First-principles data

* VTiTaC3 (I4mm), -0.8% biaxial strain parallel to (001): PET-OMat-S (machine-learned potential) volume 10.1 Å3/atom
* Rb2CdHfTe4 (P-6m2): DFT-PBE volume 43.0 Å3/atom
* ordered Hf0.25Zr0.75S2 (P-4m2): revPBE volume 21.2 Å3/atom
* GeIn2S2Te2 (R3m): rVV10 volume 27.0 Å3/atom
* GePb3C3Sn (Pmm2): rSCAN volume 20.9 Å3/atom
* Er2Co3Ga4Al5 (Cmcm): DFT-PBE volume 15.6 Å3/atom
* GaAl2Sb3 (P3m1): PBE+D3(BJ) volume 28.9 Å3/atom
* cubic BaZrO3 (Pm-3m), -1.2% strain applied along the [001] axis: DFT-PBEsol volume 14.6 Å3/atom; vs experiment: unstrained BaZrO3 (Pm-3m): volume = 14.73 Å³/atom (diffraction)
* trigonal Se (P3221): PBEsol+D3(BJ) volume 22.4 Å3/atom; vs experiment: volume = 27.10 Å³/atom (diffraction)
* Sc5Al2N7 (C2/m): PET-OMat-S (machine-learned potential) volume 10.7 Å3/atom
* GeSi4C (P3m1), -2% biaxial strain in the (0001) plane: DFT-PBEsol volume 16.5 Å3/atom
* ordered Ge0.375Si0.625 (P3m1): DFT-PBE volume 21.5 Å3/atom
* ScAlO3 (Pm-3m): rigid-ion Morse (force field) volume 10.0 Å3/atom; vs experiment: ScAlO3 (Pnma): volume = 9.30 Å³/atom (283 K, diffraction)
* Sc2O2Se (I4/mmm), at p = 10 GPa: DFT-PBEsol volume 13.3 Å3/atom
* Pd2NiSi6 (I4/mmm): DFT-PBE volume 15.4 Å3/atom
* ordered Cd0.5Mg0.5Te0.875Se0.125 (P3m1): PET-OMat-S (machine-learned potential) volume 34.5 Å3/atom